Calculated properties

Al3Ta3N8 (space group P-6) / DFT (r2SCAN) (remark: doubtful) / directionally averaged hole effective mass (harmonic mean) 1.415 m_0
monoclinic thallium tetrafluoroaluminate (space group C2/c) / DFT (PBEsol) / enthalpy of formation -2.99 eV/atom
rhombohedral Li4Cl3Br (space group R-3m), at a pressure of 8 GPa / rev-vdW-DF2 / theoretical direct gap E_g,dir 5.515 eV
CoPd3 (space group P63/mmc), on the lattice of CoNi3 / DFT (r2SCAN) / average nearest-neighbor distance 2.431 Å / average Pd-site bond length (12 nearest neighbors) 2.468 Å
orthorhombic RuIr2NbO8 (space group Cmm2) / LAK (remark: doubtful: it includes the strain energy of another functional's geometry) / enthalpy of formation -1.56 eV/atom
Ruddlesden-Popper barium orthoplumbate (space group I4/mmm) / GW (G0W0 from PBE) / theoretical energy gap 2.15 eV; vs measured: band gap 1.7 eV (tetragonal, powder)
SnPbZrTiO6 (space group Imm2), -1.2% biaxial strain in the (001) plane / DFT (r2SCAN) / maximum first-shell O–neighbour separation r_max 2.088 Å / ε_⊥ (normal to the (001) plane) 3.165 %
orthorhombic Ge2Si (space group Pmn2_1), -3% [001] uniaxial strain / DFT (r2SCAN) / theoretical energy gap 0.21 eV